DFT results

MACE-MPA-0 (machine-learned potential) gives CuIn2AsSe2 (I-4m2) (-1.5% biaxial strain in the (001) plane) an energy relative to the unstrained cell of 1.990 meV/atom and a mean in-plane stress, positive in tension of -0.769 GPa.

PBEsol predicts that diiron phosphide (No. 140) has a magnetic moment of 0.92 μB per atom. Experimentally, Fe2P (hexagonal Fe2P type, P-62m) has a saturation moment per atom of 0.9567 μB (magnetisation).

HSE06 gives ScInS2 (R-3m) a calculated smallest direct gap of 2.175 eV and a hole mass (harmonic mean over directions) of 0.289 m_e.

LDA gives Ga2InTe2Se (No. 8) (remark: doubtful: it includes the strain energy of another functional's geometry) a formation energy of -0.33 eV per atom.

r2SCAN predicts that Mg3Sc4Rh (P4/mmm) has a density of 3.403 g/cm³, a mean distance to the nearest neighbour of 3.014 Å, a lattice constant a of 3.290 Å, a lattice constant c of 16.03 Å and a mean distance from the Rh site to its 8 nearest neighbours of 2.793 Å.

rVV10 predicts that Bi2SrO4 (No. 12) (+0.75% biaxial strain in the (100) plane) has a volume of 18.7 Å³ per atom.

LDA gives InNi3 (No. 221) (+2.4% uniaxial strain along [001]) a magnetic moment of 0.16 μB per atom.

MACE-MPA-0 (machine-learned potential) gives ZrNa2RbKS3Se (No. 8) a formation energy of -1.30 eV per atom.

r2SCAN gives BaCa2PAs (P4mm) a lowest optical phonon at the zone centre (negative if imaginary) of 35.85 cm⁻¹.

LDA predicts that CuPtW (No. 187) (on the lattice of NbPtCu) has a density of states within about 0.2 eV of the Fermi level of 0.431 states/eV per atom and a mean Fermi velocity of 5.410 10⁵ m/s.

MS-PBEl gives Heusler Co2MnGa (Fm-3m) a density of states within about 0.2 eV of the Fermi level of 0.570 states/eV per atom, a mean Fermi velocity of 2.290 10⁵ m/s, a spin polarisation near the Fermi level of 57.94 % and a largest spin moment on one atom of 2.787 μB. Experimentally, Co2MnGa (Fm-3m) has an ordered moment of 3 μB (L21, for Mn).

r²SCAN+rVV10 gives ScInZnSe3 (Cmcm) (+2% biaxial strain in the (010) plane) an energy relative to the unstrained cell of 5.261 meV/atom and a mean in-plane stress, positive in tension of 1.702 GPa.

r2SCAN gives YCd2SbO6 (R3) (+2.25% shear strain between [0001] and [11-20]) (remark: without LO-TO splitting) a highest zone-center phonon of 712 cm⁻¹.

HSE06 predicts that AlInO3 (No. 194) (at 3 GPa) has a lowest optical phonon at the zone centre (negative if imaginary) of 97.50 cm⁻¹.

optB86b-vdW gives Ti2ScN2 (No. 71) a density of states within about 0.2 eV of the Fermi level of 0.554 states/eV per atom.

PBEsol gives PtTa (No. 123) a lowest optical phonon at the zone centre (negative if imaginary) of 118.9 cm⁻¹.